| Formula | Symmetry | System | Theory | Remark | Result | experiment |
|---|---|---|---|---|---|---|
| Hg4ZnTe5 | Imm2 | - | PET-OMat-S+D3(BJ) (machine-learned potential) | - | cell volume per atom 33.7 A^3/atom | - |
| Ta2W2Mo | Cm | (010) surface, 9.0 Å film | LDA+SOC | - | near-Fermi-level density of states (DOS, window half-width ≈ 0.2 eV) 0.757 states/eV per atom | - |
| SnS | Pnma | - | PBE0@PBE | - | theoretical band gap E$_{g}$ 1.53 eV | band gap = 1.05 eV (alpha-SnS, orthorhombic Pnma) |
| WSiO$_{4}$ | I$\bar{4}$m2 | $\mathrm{Al_{W}}$ center, on 1 of 4 sublattice sites | PBE | - | energy of substitution -4.95 eV | - |
| Pd$_{3}$PtAl$_{3}$Ge | R3 | - | MACE-MPA-0 (machine-learned potential) | - | elastic stiffness constant C$_{44}$ 53.68 GPa; maximum phonon frequency at Γ (simulation cell) 279.4 cm⁻¹; alloy formation enthalpy from the R3 parent compounds Pd$_{4}$Al$_{3}$Ge and Pt$_{4}$Al$_{3}$Ge -26.51 meV per atom; Hill-averaged Poisson ratio 0.326; aggregate compressional wave velocity V$_{P}$ 4.775 km s⁻¹; isotropic aggregate V$_{S}$ 2.428 km s⁻¹ | - |
| Cs4NaLi3Si2O8 | P1 | - | PBE | - | mass per unit volume 4.000 g/cc; mean nearest-neighbour distance 2.024 Å; unit-cell parameter a 5.556 Å; b-axis lattice constant 6.057 Å; length of lattice vector c 9.679 Å; average distance from Li to its 4 nearest neighbors 2.056 Å | - |
| SnSSe | Pm | freestanding sheet, 2-layer-thick film | PBE+D3(BJ) | - | theoretical direct gap E$_{g}$,dir 0.802 eV | - |
| Bi$_{2}$Te$_{3}$ | R$\bar{3}$m | freestanding sheet, 2-layer-thick film | PBE+D3(BJ) | - | mean nearest-neighbour distance 3.098 Å; distance between the outermost atomic planes 17.71 Å; average spacing between adjacent layers 10.16 Å | - |
| Hf$_{2}$Ni$_{2}$PbSi | P$\bar{4}$m2 | - | PBEsol | - | alloy formation enthalpy from the F$\bar{4}$3m parent compounds HfNiSi and HfNiPb 46.96 meV per atom | - |
| monoclinic Ag$_{2}$Te | - | (010) face, 4.4 Å thick | LDA | - | conduction band minimum below the vacuum level 4.21 eV | - |
| Mn$_{5}$O$_{8}$ | C2/m | $\mathrm{V_{Mn}}^{×}$ center (site 1 of 3), 26-atom supercell | r2SCAN | doubtful: this method may have relaxed the cell to another structure than the given one | net spin magnetisation per cell 5 μ_B; highest spin magnetic moment among all atomic sites 3.770 μ_B | - |
| HfTiO$_{4}$ | P2/c | (001) face, 5.1 Å thick | PBE | - | conduction band minimum below the vacuum level 3.19 eV | - |
| NiTeSe | P3m1 | (11-20) surface, 5.6 Å film | PET-OMat-S (machine-learned potential) | - | surface energy 0.55 J/m² | - |
| SiGe$_{5}$N$_{8}$ | Pm | $\mathrm{C_{N}}$ center (site 4 of 8), on 1 of 16 sublattice sites | HSE06@PBE | doubtful | theoretical maximum bandgap in the neighbourhood of the Fermi energy 1.984 eV | - |
| Y$_{2}$O$_{3}$ | R$\bar{3}$c | (0001) face, 10.0 Å thick | PBEsol | - | surface energy 1.53 J/m² | Y2O3 (cubic, Ia-3): mean surface energy = 1.66 J/m² (surface enthalpy) |
| Pb5HfTi4O15 | Cm | neutral Ti vacancy (site 2 of 4), 25-atom cell | r2SCAN | - | average nearest-neighbor outward relaxation at the defect site 0.273 Å; largest displacement of a host atom 1.309 Å | - |
| CdSn$_{2}$Te$_{3}$ | P$\bar{3}$m1 | (10$\bar{1}$0) face, 3.9 Å thick | WC | - | conduction band minimum below the vacuum level 4.15 eV | - |
| Sr$_{2}$Sc$_{2}$CAs$_{2}$ | P$\bar{6}$m2 | $\mathrm{V_{C}}^{×}$ center, 28-site supercell, all Δμ = 0 relative to the elemental phases | PET-MAD-S 1.6 (machine-learned potential) | - | formation energy E$_{f}$ 0.02 eV | - |
| BiCuSeO | P4/nmm | $\mathrm{Br_{Se}}$ center, on 1 of 8 sublattice sites | PBE | - | average distance from the dopant site to its 4 nearest neighbors 3.266 Å; volume change per atom 3.739 % | - |
| Ga$_{2}$Al$_{3}$Sb$_{5}$ | C2 | (100) face, 19.4 Å thick | PET-OMAD-S (machine-learned potential) | - | surface energy 0.82 J/m² | - |
| Pb$_{2}$AlGa$_{3}$O$_{8}$ | P1 | - | SevenNet-l3i5 (machine-learned potential) | - | formation energy from the elements -1.88 eV/atom | - |
| CdZn$_{2}$S$_{3}$ | P3m1 | - | PBEsol | - | theoretical maximum bandgap in the neighbourhood of the Fermi energy 1.253 eV; theoretical E$_{gap}$ (HOMO-LUMO) 1.253 eV | - |
| TiOsP | P-62m | - | PBE | - | near-Fermi-level density of states (DOS, window half-width ≈ 0.4 eV) 0.613 states/eV per atom | - |
| B11 ZrAg | P4/nmm | (100) surface, 8.6 Å film | LDA | - | near-Fermi-level density of states (DOS, window half-width ≈ 0.2 eV) 0.931 states/eV per atom | - |
| Ti$_{5}$VC$_{6}$ | C2/m | (010) face, 4.5 Å thick | r2SCAN | - | work function 3.84 eV | - |
| WMo$_{2}$S$_{6}$ | Cm | freestanding sheet, 2-layer-thick film | PBE+D3(BJ) | - | theoretical band gap E$_{g}$ 1.26 eV | - |
| AgTiGe | - | (10$\bar{1}$0) slab, ca. 12 Å thick, in the ordered crystal's own setting | WC | - | near-Fermi-level density of states (DOS, window half-width ≈ 0.2 eV) 0.789 states/eV per atom; degree of spin polarisation around E$_{F}$ -7.53 %; highest spin magnetic moment among all atomic sites 0.906 μ_B | - |
| InAl$_{2}$Sb$_{3}$ | P3m1 | $\mathrm{Zn_{In}}$ center (site 2 of 2), 16.7% Zn doping | PBEsol | - | unit-cell parameter a 4.393 Å; length of lattice vector c 21.89 Å; average distance from the dopant site to its 4 nearest neighbors 2.599 Å; volume change per atom -1.651 % | - |
| Sc$_{2}$TaNbO$_{8}$ | C222 | - | MACE-MPA-0 (machine-learned potential) | - | formation energy from the elements -3.26 eV/atom | - |
| WMoO$_{6}$ | P4cc | W-site vanadium, on 1 of 4 sublattice sites | LAK | doubtful | net spin magnetisation per cell 0.945 μ_B | - |
| In$_{2}$NAs | R3m | - | LDA | - | near-Fermi-level density of states (DOS, window half-width ≈ 0.2 eV) 0.191 states/eV per atom; mean magnitude of the group velocity on the Fermi surface 3.770 10⁵ m/s | - |
| GeSiO$_{4}$ | P2$_{1}$/c | (010) face, 4.3 Å thick | HSE06@PBE | - | theoretical direct gap E$_{g}$,dir 4.969 eV | - |